First-principles data

When LaAgSeI2 in R-3m is calculated with r2SCAN+rVV10, the volume per atom is 36 Å3/atom. We ran GW (G₀W₀@r2SCAN) on Rb₂AgVSe₄ in Fddd, No. 70 (start: r²SCAN) and found that its calculated bandgap is 1.8 eV. Experimentally, MnV2O6 (C2/m) has a band gap of 1.31 eV (powder, diffuse reflectance). When brannerite-type MnV₂O₆ in C2/m, No. 12 (double counting: following, kelvin: 600) is calculated with PBEsol+DMFT at 600 K, paramagnetic, the PM-phase electronic gap within DMFT is 1.8 eV, the maximum single-axis long-lived local moment of the paramagnetic phase from DMFT is 4.8 Bohr magnetons and the largest equal-time local moment ⟨m_z²⟩^(1/2) from dynamical mean-field theory (DMFT) is 4.78 Bohr magnetons. Experiment gives LaOF (CaF2 type, Fm-3m) a density of 6 g/cm³ (X-ray density from lattice constants, X-ray diffraction). When tetragonal LaOF in P4/nmm, No. 129 is calculated with HSE06, the calculated smallest direct band-gap energy Eg,dir is 6.49 eV, the mass density is 5.98 g/cm³ and the E_hull (compound itself excluded from the hull) is -61 meV atom⁻¹. We ran r2SCAN+rVV10 on Ba2BiNbO6 in R-3 and found that its magnetization M is 0.0 μ_B/atom. When KMnZnSb2 in I-4m2 is calculated with r2SCAN, the heat of formation is -0.4 eV/atom. We ran r2SCAN on ScOs₂O₆ in P4₂/mnm, No. 136 and found that its volume per atom is 11 Å3/atom. We ran r2SCAN+rVV10 on RbNaTiO3 in C2/c and found that its magnetization M is 0.0 μ_B/atom. We ran HSEsol on CaCu2TeBr2 in P-3m1 and found that its volume per atom is 27 Å3/atom. We ran r2SCAN on NbPtBe in P6̄2m, No. 189 and found that its volume per atom is 14 Å3/atom. When TiIrZnAl in F4̄3m, No. 216 is calculated with r2SCAN, the magnetization M is 0.0 μ_B/atom. When terlinguaite (Hg₂OCl) is calculated with r2SCAN+rVV10, the heat of formation is -0.6 eV/atom. We ran r2SCAN on PtBi₂ in P31m, No. 157 and found that its shear modulus is 17 GPa and its elastic modulus (E) is 45 GPa. We ran r2SCAN+rVV10 on LiBePS4 in P-42c and found that its volume per atom is 20 Å3/atom. We ran r2SCAN+U on MnCrIr₂O₅F₃ in Pca2₁, No. 29 (remark: the magnetic order is undecided) and found that its largest atom-resolved magnetic moment is 4.24 Bohr magnetons, its Js is 0.00 T, its abs(P(EF)) is 0.0 % and its energy of the lowest non-ferromagnetic order relative to the ferromagnetic state is -7 meV per magnetic atom. We ran r2SCAN on NiMn3S6 in C2/m and found that its volume per atom is 17 Å3/atom. As measured, Pd15P2 (R-3) has a volume of 14.65 Å³/atom (diffraction). We ran r2SCAN on Pd₁₅P₂ in R3̄, No. 148 and found that its volume per atom is 15 Å3/atom. When HoHBr₂ in P6₃/mmc, No. 194 is calculated with rev-vdW-DF2 (remark: 4f moments left out), the net sheet magnetisation of a free-standing layer is 0 μB per nm². When TiMo₂N₃ in P6₃/mmc, No. 194 is calculated with PBE, the heat of formation is -0.8 eV/atom. When NaGeVO₅ in C2/c, No. 15 is calculated with r2SCAN, the mass density is 4.10 g/cm³, the E_hull (compound itself excluded from the hull) is 32 meV atom⁻¹ and the cohesion energy is 5.19 eV/atom. When ZrNbSi in P4/nmm is calculated with PBEsol, at 300 K with vibrations, the finite-temperature volume V at room temperature (DFT-PBEsol, vibrations included) is 17.84 Å3/atom. In experiments on FeCl3 (R-3), the volume is 23.04 Å³/atom (diffraction). We ran r2SCAN+U+rVV10 on molysite (FeCl3) in R-3 and found that its volume per atom is 23 Å3/atom. We ran r2SCAN+rVV10 on Ca(ClO4)2 in Fddd and found that its magnetization M is 0.0 μ_B/atom. When Ni₃CuH₂ in Cmmm, No. 65 is calculated with r2SCAN, the magnetization M is 0.1 μ_B/atom. When Li4CoO4 in Cmcm is calculated with r2SCAN, the largest atom-resolved magnetic moment is 2.99 Bohr magnetons, the Js is 0.00 T and the energy of the lowest non-ferromagnetic order relative to the ferromagnetic state is -42 meV per magnetic atom. We ran r2SCAN on BaP₂N₄ in Ama2, No. 40 and found that its E_hull (compound itself excluded from the hull) is 54 meV atom⁻¹. We ran r2SCAN on ScTaVB₆ in P6̄m2, No. 187 (without spin polarization) and found that its mass density is 7.11 g/cm³, its cohesion energy is 6.82 eV/atom and its Fermi-level density of states is 0.28 per eV per atom. When Ni2BeSi2 in P-3m1 is calculated with r2SCAN, the magnetization M is 0.0 μ_B/atom. We ran PBE+U on Mg₃Mn₂VO₆ in C2/m, No. 12 and found that its heat of formation is -2.5 eV/atom. When Tl₂HgO₂ in C2/m, No. 12 is calculated with r2SCAN+rVV10, the calculated bandgap is 1.4 eV. When CaTe₂O₅ in P2₁/c, No. 14 is calculated with r2SCAN, the heat of formation is -1.8 eV/atom. When V₂Ni₃Si in R3̄m, No. 166 (double counting: fixed, kelvin: 600) is calculated with PBEsol+DMFT at 600 K with a fixed double counting, the proportion of states on the magnetic ions at the poorer edge of the DMFT band gap, defined as 0 if the gap is absent or set by a broad band is 0.0 %.